With WC, we obtain for MgGdIr4 (F-43m, #216) (in the MgGdNi4 lattice) a magnetic moment of 1.15 μB/atom.
Calculations on Pb3Cr2O6 (R-3c, #167) with r2SCAN yield a magnetic moment of 0.00 μB/atom.
With WC, we obtain for NiMn2S4 (Fd-3m, #227) a magnetic moment of 0.72 μB/atom.
With PBEsol, we obtain for Sn2RuTaO6 (Fm-3m, #225) a magnetic moment of 0.09 μB/atom.
With PW91, we obtain for L10 FePt (P4/mmm) (-1% biaxial strain in the (001) plane) a magnetic moment of 1.55 μB/atom. Experimentally, unstrained FePt (P4/mmm) has a net moment of 1.7 μB/atom.
With r2SCAN, we obtain for α′-CoFe (+1% strain applied along the [111] axis) a magnetic moment of 2.39 μB/atom. When unstrained CoFe (CsCl type (B2), Pm-3m) is measured, the saturation moment per atom is 2.35 μB (atomically ordered).
With rev-vdW-DF2, we obtain for BiFeO3 (P4mm, #99) ((001) biaxial strain, ε = -1.6%) a magnetic moment of 0.00 μB/atom. Experiment gives BiFeO3 (perovskite) a saturation moment per atom of 0.01 μB (in a saturating field, 5 K, weak ferromagnetism of canted antiferromagnet, epitaxial film, SQUID magnetometry).
Calculations on FeSe (P63/mmc) with rev-vdW-DF2 yield a magnetic moment of 0.94 μB/atom.
Calculations on GdHgTl (P63/mmc, #194) with PBE yield a magnetic moment of 2.47 μB/atom.
Calculations on Ba4Mn3F14 (P-62m, #189) with r2SCAN yield a magnetic moment of 0.24 μB/atom.
With PBEsol, we obtain for RhCo2 (P-3m1, #164) ((0001) biaxial strain, ε = -1%) a magnetic moment of 1.14 μB/atom.
Calculations on full-Heusler ZrCo2Sn with r2SCAN yield a magnetic moment of 0.50 μB/atom. Measurements on it find a saturation moment per atom of 0.4525 μB.
Calculations on Mo6Fe4Ni2C (Fd-3m, #227) with PBE yield a magnetic moment of 0.46 μB/atom.
With PBE+D3(BJ), we obtain for SbVCl4I4 (Pmmm) a magnetic moment of 0.09 μB/atom.
Calculations on Li3Fe3NbO8 (R-3m, #166) with PBE yield a magnetic moment of 0.93 μB/atom.
Calculations on Ca3TiCAs2 (P-6m2, #187) with optB88-vdW (remark: not the ground state) yield a magnetic moment of 0.17 μB/atom.
With PBE, we obtain for TiPd6Ge3Si3 (P3m1) (on the lattice of TiCo6Ge3Si3) a magnetic moment of 0.04 μB/atom.
With SCAN, we obtain for ErGa2 (P6/mmm, #191) (+1% biaxial strain in (10-10), no Poisson relaxation) a magnetic moment of 0.97 μB/atom.
With PBE, we obtain for K3Fe2Cl7 (I4/mmm, #139) a magnetic moment of 0.67 μB/atom.
With LDA, we obtain for MnPdPtNi (Pmmm, #47) a magnetic moment of 1.17 μB/atom.
Calculations on NbV3O8 (Cmmm, #65) (shear strain of +2.25% between the [001] and [010] directions) with PBEsol yield a magnetic moment of 0.33 μB/atom.
With r2SCAN, we obtain for Na3PtMnO4 (Cmcm, #63) a magnetic moment of 0.00 μB/atom.
Calculations on TaMo3S5Se3 (P3m1) (+1% biaxial strain in the (0001) plane) with r²SCAN+rVV10 yield a magnetic moment of 0.06 μB/atom.
With r2SCAN, we obtain for NaCoAs3O9 (Cc, #9) a magnetic moment of 0.21 μB/atom.
With r2SCAN, we obtain for MnFeV4O12 (C2, #5) a magnetic moment of 0.50 μB/atom.
Calculations on LiFeZrO4 (Imma) with r2SCAN yield a magnetic moment of 0.00 μB/atom.
Calculations on MnZrO3 (R-3, #148) (under uniaxial strain of +1.6% in the [1-100] direction, other dimensions fixed) with PBE yield a magnetic moment of 0.00 μB/atom.
Calculations on full-Heusler Co2FeAl (+1.5% strain applied along the [001] axis) with PBE+rVV10L yield a magnetic moment of 1.25 μB/atom. In experiments on unstrained Co2FeAl (L2_1, Fm-3m), the saturation moment per atom is 1.32 μB (4 K).
With PBE+U, we obtain for Rb2In2V2O7 (P-31m, #162) a magnetic moment of 0.31 μB/atom.
Calculations on L12 PtNi3 (Pm-3m, #221) with PBE yield a magnetic moment of 0.60 μB/atom. As measured, it has a saturation moment per atom of 0.38 μB (Cu3Au type (L1_2), ordered, annealed, ordered; extrapolated to 0 K).
With PBEsol, we obtain for MoMg (Pm-3m, #221) (in the TiMg lattice) (remark: doubtful) a magnetic moment of 0.52 μB/atom.
With PBEsol, we obtain for MoFe2B4 (Immm, #71) (-1.5% strain applied along the [010] axis) a magnetic moment of 0.20 μB/atom.